| Formula | Symmetry | Case | Theory | Remark | Result | expt. |
|---|---|---|---|---|---|---|
| tetragonal ordered In₀.₅Ga₀.₅Bi | P4̄m2 | - | PBEsol | - | DOS within ~0.2 eV of EF 0.120 states/eV per atom; polycrystalline shear modulus in the Voigt-Reuss-Hill approximation 16.00 GPa; Young's modulus (Voigt–Reuss–Hill average) 42.17 GPa; elastic tensor component C11 62.13 GPa; elastic tensor component C12 22.27 GPa; elastic tensor component C13 31.47 GPa | - |
| Ag2Cu3 | R-3m | on the lattice of Rh2Cu3 | r2SCAN+rVV10 | - | DOS within ~0.2 eV of EF 0.260 states/eV per atom | - |
| Al2W5 | R-3m | - | OFR2 | - | DOS within ~0.2 eV of EF 0.753 states/eV per atom | - |
| rhombohedral BaZrN₂ | R3̄m | biaxially strained by +1.6% in the (101̄0) plane | LDA | doubtful: the average over energy may be far from the value at the Fermi level itself, and can even change the other way | DOS within ~0.2 eV of EF 0.174 states/eV per atom | - |
| L10 CoPt | P4/mmm | -0.75% biaxial strain in the (001) plane | WC | - | DOS within ~0.2 eV of EF 1.046 states/eV per atom; mean Fermi velocity ⟨vF⟩ 3.983 10⁵ m/s; DOS spin polarization near EF -60.88 %; largest atomic spin magnetic moment 1.796 Bohr magnetons | CoPt (P4/mmm): ordered moment = 1.7 μB (for Co, on a powder) |
| hexagonal LuZr₈ | P6/mmm | - | HSE06 | - | DOS within ~0.2 eV of EF 0.458 states/eV per atom | - |
| tetragonal ZrFeSi | P4/nmm | lattice fixed to that of LuFeSi | HSE06 | - | DOS within ~0.2 eV of EF 0.297 states/eV per atom; polycrystalline shear modulus in the Voigt-Reuss-Hill approximation 80.04 GPa; Young's modulus (Voigt–Reuss–Hill average) 188.4 GPa; elastic tensor component C11 226.5 GPa; elastic tensor component C12 42.61 GPa; elastic tensor component C13 46.59 GPa | - |
| LaNiGa3 | I4mm | - | HSE06 | - | DOS within ~0.2 eV of EF 0.342 states/eV per atom | - |
| trigonal Y₃TiSn₂N₂ | P3m1 | - | r2SCAN | - | DOS within ~0.2 eV of EF 0.436 states/eV per atom; polycrystalline shear modulus in the Voigt-Reuss-Hill approximation 63.87 GPa; Young's modulus (Voigt–Reuss–Hill average) 160.0 GPa; elastic tensor component C11 182.6 GPa; elastic tensor component C12 67.14 GPa; elastic tensor component C13 63.72 GPa | - |
| orthorhombic CoFe₅ | Amm2 | uniaxial strain ∥ [100]: +2.4% | r2SCAN | - | DOS within ~0.2 eV of EF 0.922 states/eV per atom; DOS spin polarization near EF -73.91 %; largest atomic spin magnetic moment 2.617 Bohr magnetons | - |
| orthorhombic Ta₂CuCo₃Ni₂ | Cmmm | - | HSE12s | - | DOS within ~0.2 eV of EF 0.253 states/eV per atom | - |
| tetragonal FePdAs | P4/nmm | - | r2SCAN+SOC | - | DOS within ~0.2 eV of EF 0.682 states/eV per atom; largest atomic spin magnetic moment 2.883 Bohr magnetons; largest absolute orbital contribution to an atom's magnetic moment 0.038 Bohr magnetons | - |